With r²SCAN, we obtain for cubic BaRuO3 (remark: doubtful) a mean atomic volume of 13.0 Å^3/atom. Experiment gives BaRuO3 (R-3m) a volume of 13.78 Å³/atom (diffraction). Calculations on Hf5ZrN6 (P-6m2, no. 187) (-1% biaxial strain in the (0001) plane) with PET-MAD-S 1.6 (machine-learned potential) yield an energy relative to the unstrained structure of 3.578 meV atom⁻¹ and a ⟨σ∥⟩ (tension positive) of -5.178 GPa.